Computed values

α-Bi2O3 (P21/c), +3% biaxial strain in the (010) plane by PBEsol => electron band mass 0.70 m_e
V$_2$ZnAl (P4/mmm) by PW91 => DOS near E$_F$ (about ±0.2 eV) 0.728 states/eV per atom, mean Fermi velocity ⟨v$_F$⟩ 2.801 10⁵ m/s
ordered InP$_{0.5}$Sb$_{0.5}$ (R3m) by PBE+D3 => lowest zone-center optical phonon frequency (negative if imaginary) 38.83 1/cm
Sn$_2$OF$_2$ (C2/m) by LDA (remark: doubtful: it includes the strain energy of another functional's geometry) => formation energy from the elements -2.0 eV atom⁻¹
TaNbO$_5$ (Cmmm) by PBEsol (remark: doubtful) => hole effective mass (harmonic mean over directions) 1.447 m_e
B5N3P2 (R3m) by GFN1-xTB (tight binding) (remark: without LO-TO splitting) => top zone-centre optical mode 1075 1/cm
potassium hexafluoropalladate(IV) (K$_2$PdF$_6$) (Fm$\bar{3}$m) by PBEsol (remark: without LO-TO splitting) => top zone-centre optical mode 600 1/cm
indium monosulfide (InS), freestanding sheet by GLLB-SC => calculated band-gap energy 3.4 eV
Ag$_2$ZnIn$_2$S$_5$ (P3m1), +1.5% biaxial strain in the (0001) plane by PBE+D3(BJ) => volume per atom 25 A^3/atom
spinel CdCr2S4 (Fd-3m), spins alternating (001) planes by PBE => largest local spin magnetic moment μ$_{spin}$ 2.655 μ_B, total energy with respect to the ferromagnetically initialized calculation 44.89 meV per Cr atom; vs expt.: CdCr2S4 (normal cubic spinel, Fd-3m): ordered moment 3 μB (single crystal, for Cr, 2 K, SQUID magnetometry)
Al$_3$PAs$_2$ (Imm2) by LDA => volume per atom 22 A^3/atom
Fe4Co (R-3m), -3.6% biaxial strain in the (0001) plane by EAM (force field) => volume per atom 11 A^3/atom
ordered Ge$_{2.5}$Si$_{0.5}$N$_4$ (I$\bar{4}$) by r²SCAN => calculated band-gap energy 2.5 eV
GaAl$_2$N$_2$P (P2$_1$), +1% uniaxial strain along [100] by HSE06@PBE => calculated E$_g$ (direct) 3.570 eV
Mg$_3$SbH$_3$ (Pm$\bar{3}$m) by LDA => calculated E$_g$ (direct) 1.433 eV
Ca$_3$SbN (Pm$\bar{3}$m), -1% uniaxial strain along [110] by PBE (remark: without LO-TO splitting) => top zone-centre optical mode 325 1/cm
ordered Ba$_{0.5}$Ca$_{0.5}$NbO$_3$ (P4/mmm) by SevenNet-l3i5 (machine-learned potential) => volume per atom 14 A^3/atom
ordered Mg$_{0.5}$Zn$_{0.5}$S$_{0.75}$Se$_{0.25}$ (P3m1) by PET-OMat-S (machine-learned potential) => G$_{Hill}$ 22.42 GPa, aggregate Young's modulus Y (VRH) 59.55 GPa, c$_{11}$ 91.29 GPa, c$_{12}$ 45.40 GPa, c$_{13}$ 35.86 GPa, c$_{33}$ 102.5 GPa
HfV (R-3m) by PBE => formation energy from the elements 0.4 eV atom⁻¹
ordered Hf$_{0.75}$Ti$_{0.25}$S$_{0.25}$Se$_{1.75}$, freestanding sheet by BLYP => ionization potential 5.1 eV
Mn$_3$AuZn$_2$ (Cmmm), -1.6% uniaxial strain along [001] by MACE-MPA-0 (machine-learned potential) => volume per atom 15 A^3/atom
Hg$_2$BiBr (R$\bar{3}$m), at 4 GPa by r²SCAN => DOS near E$_F$ (about ±0.2 eV) 0.410 states/eV per atom, mean Fermi velocity ⟨v$_F$⟩ 6.815 10⁵ m/s
SnS2, sheet, +1.5% biaxial strain in its plane by PBE+D3(BJ) => electron affinity χ 5.2 eV
NiFe$_2$ (Fm$\bar{3}$m) by r²SCAN => volume per atom 14 A^3/atom